Simulation summary

compound & space group & case & method & remark & result & experimental value \\
\hline
CsRbPdH$_2$ & Cmcm & - & MACE-MPA-0 (machine-learned potential) & - & highest zone-centre vibration of the computed cell 1652 cm⁻¹; energy of mixing from Cs2PdH2 and Rb2PdH2 in the I4/mmm structure 4.789 meV/atom & - \\
BiSb$_3$SeTe$_5$ & Cm & - & PET-OMAD-S+D3(BJ) (machine-learned potential) & - & lowest optical phonon at the zone centre (negative if imaginary) 41.69 cm⁻¹ & - \\
IrPtNi$_3$Al$_5$ & P4mm & - & PBEsol & without LO-TO splitting & top optical phonon 403 cm⁻¹ & - \\
TaB2 & P-3m1 & Lu substituting for Ta, 1 in 18 & HSE06 & doubtful & substitution energy -0.92 eV & - \\
TaB & Fm-3m & - & PBEsol & - & volume 11.9 Å³ per atom & TaB (Cmcm): volume = 11.21 Å³/atom (diffraction) \\
Ti$_2$Pt$_3$Cu$_3$ & R32 & (10$\bar{1}$0) surface plane, 6.1-Å-thick slab & HSE12s & doubtful: it includes the strain energy of another functional's geometry & surface energy 1.91 J/m² & - \\
BaMgCdPAs & Cmc2$_1$ & - & PET-MAD-S 1.6 (machine-learned potential) & - & shear modulus (Hill average) 16.09 GPa; Young's modulus (Hill average) 43.58 GPa; highest zone-centre vibration of the computed cell 276.2 cm⁻¹; Poisson's ratio (Hill average) 0.354; longitudinal speed of sound in a polycrystal 3.779 km/s; transverse speed of sound in a polycrystal 1.795 km/s & - \\
Mg$_2$CuAl & P4mm & (110) surface plane, 6.4-Å-thick slab & OFR2 & doubtful & density of states within about 0.2 eV of the Fermi level 0.453 states/eV per atom & - \\
Mn$_2$In$_3$ & P4/m & - & r2SCAN & not the ground state & net moment 1.61 μB per atom & - \\
Sc$_6$AsP$_2$Sb$_3$ & C2/m & neutral Sb-on-P antisite (Sb$_{P}$), 36 atoms/cell & PBEsol & - & density of states within about 0.4 eV of the Fermi level 0.268 states/eV per atom & - \\
Mo$_4$AlS$_8$ & I$\bar{4}$m2 & (001) surface plane, 4.8-Å-thick slab & LDA & - & theoretical band gap 0.00 eV & - \\
A15 Mo$_3$Pt & Pm$\bar{3}$n & Si-on-Pt substitution (Si$_{Pt}$), 1/8 substitution & SCAN+rVV10 & - & density of states within about 0.4 eV of the Fermi level 0.884 states/eV per atom & - \\
Hf4Zr2S3 & P-1 & - & r2SCAN & - & bulk modulus 135 GPa & - \\
InBP$_2$ & P3m1 & - & PET-OMat-S (machine-learned potential) & - & shear modulus (Hill average) 45.56 GPa; Young's modulus (Hill average) 115.7 GPa; elastic constant C11 118.3 GPa; elastic constant C12 40.70 GPa; elastic constant C13 66.78 GPa; elastic constant C33 214.1 GPa & - \\
IrBiO4 & P21/c & (001) surface, 11.0 Å film & r2SCAN & - & surface energy 0.82 J/m² & - \\
HfRh$_4$Zn$_2$Si & P4/mmm & As-on-Si substitution (As$_{Si}$), 1/4 substitution & PBEsol & - & density of states within about 0.4 eV of the Fermi level 0.271 states/eV per atom & - \\
Ag$_2$AlGaCl$_2$Br$_6$ & P1 & - & PBEsol & - & mean electron mass 0.44 electron masses & - \\
BaCaMnTe$_3$ & Cmcm & neutral Mn-on-Te antisite (Mn$_{Te}$) (6-fold site), vs. pure elements, 36 atoms/cell & PET-OMat-S (machine-learned potential) & not the ground state & defect formation energy 5.40 eV & - \\
Pd2SnSe3 & P-3m1 & (0001) surface, 5.0 Å film & r2SCAN+SOC & - & work function 4.37 eV & - \\
LaCu2AsP & Cmcm & - & MACE-MPA-0 (machine-learned potential) & - & transverse speed of sound in a polycrystal 2.159 km/s; elastic Debye temperature 275.7 K & - \\
PdAgZn$_2$ & Fm$\bar{3}$m & - & PBEsol & without LO-TO splitting & top optical phonon 180 cm⁻¹ & - \\
FeRhCoGa & F$\bar{4}$3m & - & PBEsol & - & energy of formation -0.29 eV per atom & - \\
Ti$_2$Ni$_2$Sn & P4$_2$/mnm & - & PBEsol & - & elastic constant C33 258.9 GPa; elastic constant C44 78.20 GPa; Poisson's ratio (Hill average) 0.290; longitudinal speed of sound in a polycrystal 5.878 km/s; transverse speed of sound in a polycrystal 3.195 km/s; elastic Debye temperature 435.9 K & - \\
HfTaSi & - & (001) film, about 7 Å thick (on the ordered crystal's own axes), with Ti for the outermost Hf & PBEsol+DMFT & - & largest lasting moment of a d shell in the paramagnet 0.247 μB; largest instantaneous moment of a d shell 1.645 μB; mass enhancement of the quasiparticles 1.185 & - \\
Ag$_5$Cu$_4$ & R3 & - & PBEsol & - & density of states within about 0.4 eV of the Fermi level 0.287 states/eV per atom & - \\
Ta2WVS8 & P-6m2 & Br substituting for S (site 4 of 4), 1 in 24 & r2SCAN+D3(BJ) & - & density of states within about 0.4 eV of the Fermi level 0.418 states/eV per atom; spin polarisation near the Fermi level -10.60 %; largest spin moment on one atom 1.014 μB & - \\
Sc$_2$Co$_2$Si & C2/c & (010) surface plane, 10.0-Å-thick slab & HSE06 & - & work function 3.76 eV & - \\
hexagonal ZrPt$_3$ & - & Hf-on-Zr substitution (Hf$_{Zr}$) (site 2 of 2), 1/8 substitution & r2SCAN+D3(BJ)-ATM & - & density of states within about 0.4 eV of the Fermi level 0.187 states/eV per atom & - \\
Cs$_4$Au$_2$AsSb & Amm2 & Ge-on-Sb substitution (Ge$_{Sb}$), 1/4 substitution & r2SCAN+rVV10 & - & net spin moment of the cell 1 μB; largest spin moment on one atom 0.227 μB & - \\
CdZn$_3$O$_4$ & I$\bar{4}$2m & (100) surface plane, 7.0-Å-thick slab & r2SCAN & - & theoretical smallest direct gap 0.678 eV & CdZn3O4 (alloy, P63mc): band gap = 2.46 eV (film, near-band-edge luminescence) \\
Ir$_2$B$_3$ & P6$_3$/mmc & - & PBEsol & - & energy of formation -0.16 eV per atom & - \\
Mn$_2$Fe$_{10}$Pt$_2$CoNi & Imm2 & - & r2SCAN & - & net moment 2.44 μB per atom & - \\